Computed values

DFT-PBE gives SrTl (Pm-3m) (-1.2% biaxial strain in the (001) plane) a V/N of 34.7 Å³/atom. Experiment gives unstrained SrTl (Pm-3m) a volume of 32.92 Å³/atom (diffraction).
DFT (LDA) gives orthorhombic TiW$_{2}$HfO$_{8}$ (Cmmm) (uniaxial [001] strain of +1%) a density of states N(E) averaged over approximately E$_{F}$ ± 0.4 eV of 0.401 states/eV per atom.
r2SCAN+SOC gives trigonal Ga$_{2}$Sn$_{2}$Te$_{5}$ (P$\bar{3}$m1) (remark: doubtful: it includes the strain energy of another functional's geometry) a ΔE$_{f}$ of -0.19 eV per atom.
DFT (LDA) gives MnCuAsBr (P3m1) (at 4 GPa) a net magnetization of 0.98 μB/atom.
PET-OMAD-S (machine-learned potential) predicts that tetragonal InHF$_{2}$ (P4/mmm) (ε$_{biax}$ = +1.5% in the (001) plane) has a V/N of 16.8 Å³/atom.
DFT-PBEsol gives BeMg3O4 (P3m1) a unit-cell edge length a of 3.161 Å, a cell length c of 9.891 Å, a crystal density of 2.832 g/cm3 and an average nearest-neighbor distance of 1.840 Å.
rigid-ion Morse (force field) gives monoclinic SnGeO$_{4}$ (P2$_{1}$/c) (ε$_{biax}$ = +0.5% in the (001) plane) a V/N of 10.7 Å³/atom.
DFT-PBE gives CuF (P63mc) a V/N of 12.1 Å³/atom.
DFT (LDA) predicts that fcc palladium has a density of states N(E) averaged over approximately E$_{F}$ ± 0.2 eV of 2.118 states/eV per atom and an avg. Fermi velocity v$_{F}$ of 2.990 10⁵ m/s.
PET-OMat-S (machine-learned potential) predicts that tetragonal RhBaSrO$_{4}$ (I4mm) (ε$_{biax}$ = +2.4% in the (001) plane, all other strains zero) has a strain energy of 12.51 meV per atom and an average in-plane normal stress (+ tensile, − compressive) of 5.213 GPa.
revTPSS predicts that tetragonal Al$_{3}$Ag$_{2}$Ni (P4/mmm) (ε$_{biax}$ = +1.5% in the (001) plane) has a density of states N(E) averaged over approximately E$_{F}$ ± 0.2 eV of 0.247 states/eV per atom.
SevenNet-0 (machine-learned potential) predicts that monoclinic Ga$_{4}$PAs$_{3}$ (Cm) has a ΔE$_{f}$ of -0.37 eV per atom.